DFT results

Compound & Space group & System & Functional & Remark & Result & observed \\
\hline
bcc V & - & - & PBE & - & mean density of states in a window of roughly ±0.2 eV centred on E_F 1.796 states/eV per atom; mean Fermi speed 3.900 10⁵ m/s; directionally averaged bare plasma frequency 8.084 eV; bulk resistivity × MFP, directional mean 3.490 10⁻¹⁶ Ω m² & plasma energy 4.9 eV (295 K, Drude fit) \\
Pb2LaPS6 & C2/m & - & PBE & doubtful: the average over energy may be far from the value at the Fermi level itself, and can even change the other way & mean density of states in a window of roughly ±0.2 eV centred on E_F 0.189 states/eV per atom & - \\
MoPtSe4 & P-3m1 & - & GFN1-xTB (tight binding) & doubtful: it relaxed to a cell whose proportions differ from the given one's by over 8% & mean density of states in a window of roughly ±0.2 eV centred on E_F 0.584 states/eV per atom; elastic stiffness constant C11 57.76 GPa; elastic stiffness constant C12 77.58 GPa; elastic stiffness constant C13 63.57 GPa; elastic stiffness constant C33 139.2 GPa; elastic stiffness constant C44 -70.01 GPa & - \\
CrMoN2 & P4/mmm & - & PBEsol & - & mean density of states in a window of roughly ±0.2 eV centred on E_F 0.732 states/eV per atom; mean Fermi speed 3.782 10⁵ m/s; spin polarisation in the vicinity of the Fermi level 7.77 %; largest local magnetic moment (spin contribution) 2.259 Bohr magnetons & - \\
β-In2Se3 & R-3m & under biaxial strain of +1.5% in the (0001) plane & optB88-vdW & doubtful & mean density of states in a window of roughly ±0.2 eV centred on E_F 0.118 states/eV per atom & - \\
ReS2Se2Ta & P3m1 & - & LDA & - & mean density of states in a window of roughly ±0.2 eV centred on E_F 0.713 states/eV per atom & - \\
N2NbTi & P4/mmm & - & PBEsol & - & mean density of states in a window of roughly ±0.2 eV centred on E_F 0.463 states/eV per atom; mean Fermi speed 7.684 10⁵ m/s & - \\
GaPd3 & Pm-3m & - & PBE & - & mean density of states in a window of roughly ±0.2 eV centred on E_F 0.903 states/eV per atom; mean Fermi speed 3.140 10⁵ m/s & - \\